Calculated properties

* rhombohedral ordered Ba0.8Ca0.2Te (space group R-3m), (0001) in-plane biaxial strain of -1.5%: HSE volume per atom 40.6 Å^3/atom
* FePd2Ni5 (space group I4/mmm), at 1.5 GPa: PBEsol+DMFT highest long-lived on-site d-electron moment in the paramagnetic (PM) phase 2.621 Bohr magnetons, largest unscreened (instantaneous) d-shell local moment 2.819 Bohr magnetons
* rhombohedral ordered Sc0.25Al0.75N (space group R3m), (11-20) in-plane biaxial strain of -2.25%: MACE-MPA-0 (machine-learned potential) volume per atom 11.3 Å^3/atom
* monoclinic La4As2SSe2 (space group C2/m): r²SCAN average DOS within approximately ±0.2 eV of the Fermi level 0.319 states/eV per atom
* rhombohedral BiIn2Ag (space group R3m): SevenNet-0 (machine-learned potential) elastic stiffness c44 4.34 GPa, polycrystalline Poisson's ratio ν (Hill average) 0.457, longitudinal sound velocity v_l (polycrystalline) 2.402 km s⁻¹, isotropic aggregate V_S 0.676 km s⁻¹, elastic Debye temperature θ_D 75.84 K
* trigonal MoTi3Ge2 (space group P-3m1): PET-OMat-S (machine-learned potential) min. optical phonon freq. at Γ (imag. as negative) 110.4 1/cm
* Na2MgHgF6 (space group R3), R3 order with 77% unlike pairs: GGA-PBEsol energy relative to the R3 ordering with 100% unlike pairs -1.543 meV/atom
* monoclinic Al2NiCu4Ag (space group Pm), in the AgCu4NiSn2 lattice: r²SCAN mean nearest-neighbour distance 2.616 Å, ⟨d_NN⟩ (Al site, 12-fold coordination) 2.747 Å
* rhombohedral Cr2VAl2N5 (space group R3m): r²SCAN (remark: doubtful: it includes the strain energy of another functional's geometry) formation enthalpy -1.13 eV per atom
* hexagonal CdTa4C3 (space group P63/mmc): PET-OMAD-S (machine-learned potential) elastic stiffness c44 102.6 GPa, polycrystalline Poisson's ratio ν (Hill average) 0.263, longitudinal sound velocity v_l (polycrystalline) 4.954 km s⁻¹, isotropic aggregate V_S 2.809 km s⁻¹, elastic Debye temperature θ_D 394.6 K
* orthorhombic Lu3Si5N9O (space group Pbcm): SevenNet-0 (machine-learned potential) formation enthalpy -1.62 eV per atom
* rhombohedral FeSrSb2O6 (space group R3), in the CaFeSb2O6 lattice: HSE calculated bandgap energy 2.29 eV
* trigonal Ga2Pd4Mg3 (space group P-3m1), (0001) in-plane biaxial strain of -1.2%: GGA-PBEsol average DOS within approximately ±0.2 eV of the Fermi level 0.367 states/eV per atom, average in-plane stress (tensile positive) -3.101 GPa
* tetragonal IrNi5 (space group P4/mmm): r²SCAN net spin moment 0.70 μB per atom
* tetragonal ZrBa2GeO6 (space group P4/mmm), ordered P4/mmm structure with 33% unlike-atom pairs: HSE calculated bandgap energy 3.48 eV
* V2Mn3Al (space group Cmmm): MS-B86bl (remark: doubtful: it includes the strain energy of another functional's geometry) formation enthalpy -0.30 eV per atom
* rhombohedral NdNaO2 (space group R-3m), at 6 GPa: GGA-PBEsol relative volume variation -6.787 %
* trigonal In2Au2Sb (space group P-3m1), (0001) in-plane biaxial strain of +1%: SevenNet-0 (machine-learned potential) volume per atom 24.9 Å^3/atom
* tetragonal Zn2CoMn (space group I4/mmm): r²SCAN (remark: without LO-TO splitting) maximum zone-center phonon frequency (no LO-TO splitting) 260 1/cm
* tetragonal Mn2LuGe2 (space group I4/mmm): r²SCAN lattice parameter a 4.022 Å, lattice constant c 10.89 Å, ρ 8.108 g/cc, mean nearest-neighbour distance 2.600 Å [experiment: a = 3.939, c = 10.809 Å (300 K)]
* NbTa3B4 (space group Pmm2): vdW-DF3-opt2 calculated bandgap energy 0.00 eV
* tetragonal In3Ag4 (space group I4/mmm): SOGGA11 formation enthalpy -0.04 eV per atom
* orthorhombic Al4NiCo5WTi (space group Pmmm): GGA-PBEsol formation enthalpy -0.44 eV per atom
* tetragonal Au2Nb3 (space group I4/mmm), [001] axis strained by +3%, remaining dimensions unchanged: r²SCAN average DOS within approximately ±0.2 eV of the Fermi level 0.690 states/eV per atom, E_strained − E_unstrained 12.33 meV/atom, uniaxial stress σ (positive in tension) 7.377 GPa
* tetragonal CuTiHf (space group P4/nmm): r²SCAN lattice parameter a 3.066 Å, lattice constant c 10.73 Å, ρ 9.545 g/cc, mean nearest-neighbour distance 2.724 Å, minimum first-shell coordination distance d_min of Hf 2.860 Å, distance from hafnium to the furthest atom in its first coordination sphere 3.400 Å
* tetragonal AlNi2 (space group I4/mcm): SevenNet-0 (machine-learned potential) volume per atom 12.3 Å^3/atom
* RuPd3 (space group Pm-3m): PET-OMat-S (machine-learned potential) formation enthalpy 0.20 eV per atom
* hexagonal RuMoTi2N4 (space group P-6m2): r²SCAN average DOS within approximately ±0.2 eV of the Fermi level 0.527 states/eV per atom
* TiSn3O8 (space group Immm), -2% biaxial strain in the (001) plane: r²SCAN calculated E_g^dir 2.868 eV
* monoclinic Lu2C3N6 (space group C2/m): r²SCAN calculated E_g^dir 3.045 eV
* Y2GaAlN4 (space group C2/m), -1% uniaxial strain along [010]: GGA-PBEsol volume per atom 11.5 Å^3/atom
* CoAu3Cu (space group C2/c): HSE (remark: not the ground state; doubtful: it includes the strain energy of another functional's geometry) formation enthalpy -0.06 eV per atom